* cubic Nb3Te (Pm-3n), substitutional I impurity at the Te site (I(Te)), on 1 of 8 sublattice sites: optB88-vdW (remark: doubtful: it includes the strain energy of another functional's geometry) substitution energy E_sub 1.81 eV
* tetragonal N5Nb4 (I4/m), substitutional P impurity at the N site (P(N)) (5-fold site), on 1 of 20 sublattice sites: WC (remark: doubtful: it includes the strain energy of another functional's geometry) substitution energy E_sub 3.39 eV
* CaAsP (Pm): DFT (r2SCAN) (remark: doubtful: the cells may differ in a second way, such as a distortion that only some of them made, so their differences needn't come from the stated change) VRH shear modulus G 33.32 GPa, isotropic Young's modulus in the Voigt–Reuss–Hill (VRH) scheme 82.85 GPa, energy of mixing ΔE_mix (reference states: CaAs2 and CaP2, both in space group P21/m) 23.5 meV per atom
* orthorhombic AsIn3SSe2 (Pmn21), (1 0 0) surface, film 6.2 angstroms in thickness: SevenNet-l3i5 (machine-learned potential) surface energy 0.36 J m-2
* triclinic Cl3Rb (P-1), (1 0 0) surface, film 11.0 angstroms in thickness: hybrid DFT (HSE06) calculated E_g (direct) 3.907 eV
* HfTiMoSi6 (P2), Ta substituting for Ti, 1 in 4: hybrid DFT (HSE06) substitution energy E_sub 0.13 eV
* rhombohedral calcium uranate (R-3m): hybrid DFT (HSE06) calculated energy gap 3.80 eV
* rhombohedral Sb3Se4 (R-3m), neutral vacancy on the Se sublattice (V(Se)) (3-fold site), Se-rich case, periodic cell with 49 atoms: rev-vdW-DF2 (remark: doubtful: it includes the strain energy of another functional's geometry) ΔE_f 1.06 eV
* monoclinic KLa2O6Ta (C2/m), substitutional S impurity at the O site (S(O)) (site 1 of 4), on 1 of 24 sublattice sites: hybrid DFT (HSE06) unit-cell edge length a 12.92 Å, lattice constant b 5.879 Å, c 8.969 Å, ⟨d_NN⟩ (dopant site, 4-fold coordination) 2.668 Å, volumetric strain based on volume per atom 3.488 %
* orthorhombic CdPSbSn (I212121), substitutional Fe impurity at the Sn site (Fe(Sn)), on 1 of 8 sublattice sites: DFT (r2SCAN) substitution energy E_sub 1.11 eV
* monoclinic Ba2LaO9Ti3 (P2/m): DFT (PBEsol) density of states N(E) averaged over approximately E_F ± 0.4 eV 0.219 states/eV per atom
* paratellurite (tellurium dioxide): DFT (r2SCAN) elastic modulus C44 26.72 GPa, Poisson's ratio (Hill) 0.298 [experiment: C44 = 27 GPa (paratellurite, single crystal), Poisson's ratio = 0.303 (tetragonal, 293 K, Hill average from single-crystal constants, ultrasonic pulse)]
* triclinic Nb3Se4Te2 (P1): HSE06+D3(BJ) E_form -0.81 eV atom⁻¹
* monoclinic Pb3SSe2 (P21/m), neutral vacancy on the Pb sublattice (V(Pb)) (next to 3 S and 3 Se), 24-site supercell: WC calculated largest E_g near the Fermi energy 0.464 eV, calculated ε(lowest unoccupied) − ε(highest occupied) 0.000 eV
* orthorhombic HfO8Sn2V (Immm): r²SCAN+rVV10 magnetic moment 0.08 μB/atom
* monoclinic CsH5K4 (C2/m), (1 0 0) surface, film 11.7 angstroms in thickness: hybrid DFT (HSE06) calculated E_g (direct) 3.665 eV
* monoclinic Co6NbTi5 (C2/m), substitutional Cu impurity at the Co site (Cu(Co)) (next to 5 Co, 2 Nb and 6 Ti), on 1 of 12 sublattice sites: hybrid DFT (HSE06) substitution energy E_sub 0.51 eV
* WSn3S4Se4 (Cm), neutral Se vacancy (site 3 of 3), 24-atom cell, from the pure elements: WC (remark: doubtful: it includes the strain energy of another functional's geometry) ΔE_f 1.32 eV
* orthorhombic BCuSSe (I212121), neutral vacancy on the Cu sublattice (V(Cu)), 32-site supercell, all Δμ = 0 relative to the elemental phases: hybrid DFT (HSE06) (remark: doubtful: it includes the strain energy of another functional's geometry) ΔE_f 1.18 eV
* rhombohedral F6TaTl (R-3m), (11-20) surface, film 3.9 angstroms in thickness: DFT (r2SCAN) (remark: doubtful: it includes the strain energy of another functional's geometry) surface energy 0.11 J m-2
* tetragonal vanadium monoxide (P4/nmm), (0 0 1) surface, film 13.4 angstroms in thickness: DFT (PBEsol) ⟨d_NN⟩ 1.972 Å, vertical distance between the film's topmost and bottommost nuclei 12.58 Å, shortest interatomic distance 1.895 Å
* hexagonal CCuNS (P63mc), substitutional W impurity at the Cu site (W(Cu)), on 1 of 8 sublattice sites: TASK (remark: doubtful) calculated largest E_g near the Fermi energy 0.594 eV [experiment: undoped CCuNS (P63mc): band gap = 3.6 eV]
* orthorhombic Ba4GeZn3 (Pmm2), neutral Zn-on-Ge antisite defect (Zn(Ge)), 32-site supercell, all Δμ = 0 relative to the elemental phases: DFT (r2SCAN) ΔE_f 0.77 eV
* InSiTe3 (P-31m): rev-vdW-DF2 calculated largest E_g near the Fermi energy 0.209 eV, calculated ε(lowest unoccupied) − ε(highest occupied) 0.209 eV